r²SCAN+D3(BJ) predicts that BrH<sub>3</sub>S [R3m] (remark: doubtful: it relaxed to a cell whose proportions differ from the given one's by over 8%; without LO-TO splitting) has an ω<sub>max</sub>(Γ) of 2158 cm-1.

PBEsol predicts that CrB-type nickel monoboride (-4.5% uniaxial strain along [010]) (remark: without LO-TO splitting) has an ω<sub>max</sub>(Γ) of 812 cm-1.

HSE06 gives zirconium titanium tantalum silicide (ZrTiTa<sub>2</sub>Si<sub>2</sub>) [P4mm] (remark: without LO-TO splitting) an ω<sub>max</sub>(Γ) of 399 cm-1.

PET-OMAD-S (machine-learned potential) predicts that NaAg3SiSe4 [P-43m] (remark: without LO-TO splitting) has an ω<sub>max</sub>(Γ) of 369 cm-1.

r2SCAN predicts that HgTe [P3221] (remark: without LO-TO splitting) has an ω<sub>max</sub>(Γ) of 176 cm-1. Measurements on HgTe (zinc blende, F-43m) find a highest zone-centre phonon of 116 cm⁻¹ (film, 1.5 K, resonant Raman scattering).

r2SCAN predicts that the Y-Zn-Ru compound YZn<sub>3</sub>Ru<sub>2</sub> [Cmmm] (on the lattice of YZn3Co2) (remark: without LO-TO splitting) has an ω<sub>max</sub>(Γ) of 315 cm-1.

PBEsol gives CoZrF<sub>6</sub> (cobalt hexafluorozirconate) [R-3] (at 3 GPa) (remark: without LO-TO splitting) an ω<sub>max</sub>(Γ) of 616 cm-1.

HSE06 predicts that Li2Ga2S3Se [C2] (remark: without LO-TO splitting) has an ω<sub>max</sub>(Γ) of 371 cm-1.